B1 LiF: theory against experiment

C12: calculated: vdW-DF3-opt2 45.1 GPa; HSE06+D3 48.8 GPa; vdW-DF2 47.8 GPa; optB86b-vdW 42.6 GPa; vdW-DF-cx 39.8 GPa; GGA-PBEsol 45.49 GPa; PBE0 49.2 GPa; GGA-PBE 46.13 GPa; r2SCAN meta-GGA 46.9 GPa; HSE06 hybrid DFT 49.4 GPa; BEEF-vdW 45.2 GPa; SCAN 46.76 GPa; DFT-LDA 50.61 GPa; HSEsol 48.7 GPa | lab: 43.3 GPa (single crystal, 298 K); 47.6 GPa (295 K); 43 GPa (single crystal, 298 K); 42 GPa (single crystal, 300 K)
Grüneisen parameter at 300 K: calculated: PBEsol, quasi-harmonic to first order 1.8; r2SCAN, quasi-harmonic to first order 1.74; GGA-PBEsol 1.67; DFT-LDA 1.643; GGA-PBE 1.787; r2SCAN+rVV10, quasi-harmonic to first order 1.7; PET-OMAD-S (machine-learned potential) 1.869 | lab: 1.603 (rock salt, single crystal, 298 K, from expansion, bulk modulus and heat capacity); 1.58 (NaCl structure, high-temperature limit)